{"formula": "rock-salt InN", "sg": "Fm-3m", "xc": "LDA", "shear modulus (Hill average) [GPa]": 109.8, "Young's modulus (Hill average) [GPa]": 276.1, "elastic constant C11 [GPa]": 306.5, "elastic constant C12 [GPa]": 130.8, "elastic constant C44 [GPa]": 127.5, "Poisson's ratio (Hill average)": 0.257}
{"formula": "KTaO3", "sg": "Pm-3m", "case": "-2.4% biaxial strain in the (001) plane", "lab value": "unstrained KTaO3 (Pm-3m): volume 12.69 Å³/atom (298 K, diffraction)", "xc": "PBEsol", "volume [Å³ per atom]": 12.2}
{"formula": "macedonite (PbTiO₃)", "xc": "HSE06", "remark": "doubtful: it includes the strain energy of another functional's geometry", "energy relative to the Pm-3m structure [meV/atom]": -32.77}
{"formula": "TaNiGe₂Si₂", "sg": "#22", "xc": "LDA", "density of states within about 0.2 eV of the Fermi level [states/eV per atom]": 0.594}
{"formula": "YInTe₂Cl₂", "case": "2D sheet", "xc": "revPBE", "hole mass (harmonic mean over directions) [m_e]": 0.749}
{"formula": "gallium scandium aluminum oxide Ga₂ScAlO₆", "sg": "#146", "case": "R3 ordered phase, 12% dissimilar pairs", "xc": "LDA", "remark": "doubtful: it includes the strain energy of another functional's geometry", "energy relative to the R3 order with 75% unlike pairs [meV/atom]": 5.761}
{"formula": "ordered Sc₀.₅Ga₀.₅N", "sg": "#166", "xc": "revPBE", "volume [Å³ per atom]": 10.9}
{"formula": "ordered MoTe₁.₅S₀.₅", "case": "2D sheet", "xc": "PBEsol", "remark": "doubtful", "electron affinity [eV]": 3.63}